Ga5SbSe4Te5 [Cm] was studied in MACE-MPA-0 (machine-learned potential) (remark: doubtful: it relaxed to a cell whose proportions differ from the given one's by over 8%), where its volume equals 30 Å³ per atom.

Within BLYP, Hg2SSe [Amm2] is found to have a density of states within about 0.2 eV of the Fermi level of 0.336 states/eV per atom and a mean Fermi velocity of 5.055 10⁵ m/s.

HfNb₄C₅ [R3̄m] was studied in r²SCAN (remark: doubtful), where its density of states within about 0.2 eV of the Fermi level equals 0.263 states/eV per atom.

LuCdSn [F-43m] was studied in SevenNet-0 (machine-learned potential), where its volume equals 27 Å³ per atom.

Measurements on HfOS (P213) find a = 5.682 Å (single crystal, X-ray diffraction). Within GGA-PBEsol, hafnium oxysulfide (HfOS) [P2₁3] is found to have a lattice constant a of 5.653 Å, a density of 8.330 g/cm³ and a mean distance to the nearest neighbour of 2.236 Å.

Y₄AsO₄Cl [P2/m] (+1% strain along [010], no Poisson relaxation) was studied in PW91, where its computed smallest direct gap equals 1.340 eV.

Within AM05, ordered Hf₀.₆₂₅Ti₀.₃₇₅N [C2/m] (under +5.4% shear between [010] and [001]) is found to have a computed band gap of 0.0 eV.

Within r²SCAN, Ca₃Zr₂SnO₉ [P4/mmm] (pressure: 3 GPa) is found to have a lattice constant a of 4.069 Å, a lattice constant c of 12.15 Å, a density of 4.668 g/cm³, a mean distance to the nearest neighbour of 2.186 Å and a mean distance from the Ca site to its 12 nearest neighbours of 2.873 Å.

Within WC, TiWRu₂N₂ [P4mm] (remark: doubtful: it includes the strain energy of another functional's geometry) is found to have an energy of formation of -0.1 eV per atom.

ordered InP₀.₆As₀.₄ [R3m] was studied in GFN1-xTB (tight binding), where its lowest optical phonon at the zone centre (negative if imaginary) equals 17.15 cm⁻¹.

KLaSn₂O₆ [P4/mmm] ((001) plane strained biaxially by +0.5%) was studied in MACE-MPA-0 (machine-learned potential), where its energy relative to the unstrained cell equals 0.602 meV/atom and its mean in-plane stress, positive in tension equals 1.389 GPa.

Sr₂TiNbO₆ [P4/mmm] was studied in DFT-LDA, where its density of states within about 0.2 eV of the Fermi level equals 0.210 states/eV per atom.

Ti2AgIn [P4mm] was studied in PET-OMat-S (machine-learned potential), where its energy of formation equals -0.1 eV per atom.

ordered Ge₀.₇₅Si₀.₂₅O₂ [P2] (+4.5% strain applied along the [100] axis) was studied in CHGNet 0.3.0 (machine-learned potential), where its volume equals 9 Å³ per atom.

ordered Sn₀.₂₅Si₀.₇₅O₂ [P3m1] was studied in rigid-ion Morse (force field) (remark: without LO-TO splitting), where its top optical phonon equals 1134 cm⁻¹.

Within GGA-PBEsol, ordered Ga₀.₅Al₀.₅P [P4̄m2] (-0.75% strain applied along the [001] axis) is found to have a volume of 20 Å³ per atom.

Mg2SSe [R-3m] was studied in mBJ, where its mean electron mass equals 0.36 electron masses.

Within GGA-PBEsol, HfZr₂Ni₃Al₃ [Amm2] is found to have a density of states within about 0.2 eV of the Fermi level of 0.467 states/eV per atom.

As measured, HfO2 (P21/c) has a shear modulus of 109.2 GPa (powder, sonic resonance at room temperature). As measured, HfO2 (monoclinic, P21/c) has a Young's modulus of 240 GPa (298 K). cubic HfO2 [Fm-3m] was studied in vdW-DF-cx+U, where its shear modulus (Hill average) equals 119.0 GPa, its Young's modulus (Hill average) equals 311.0 GPa, its elastic constant C11 equals 589.5 GPa, its elastic constant C12 equals 108.6 GPa and its elastic constant C44 equals 71.13 GPa.

Tb₂Cr₆AsP₄ [I4/mmm] was studied in GGA-PBE, where its energy of formation equals -0.6 eV per atom.

Within HSE06@PBE, InGa₃Al₂As₆ [P3m1] ((112̄0) plane strained biaxially by +1%) is found to have a computed smallest direct gap of 0.888 eV.

Within PBE+U, NaLi₂VO₄ [Pmn2₁] is found to have a volume of 12 Å³ per atom.

Within DFT-LDA, Sr₃ZrTi₂O₉ [Cmmm] ((001) plane strained biaxially by -1.5%) is found to have an energy relative to the unstrained cell of 8.007 meV/atom and a mean in-plane stress, positive in tension of -6.884 GPa.

InGaO3 [R32] was studied in GGA-PBE, where its lowest optical phonon at the zone centre (negative if imaginary) equals 123.5 cm⁻¹, its mean electronic relative permittivity equals 4.949 and its long-wavelength refractive index (mean over directions) equals 2.225.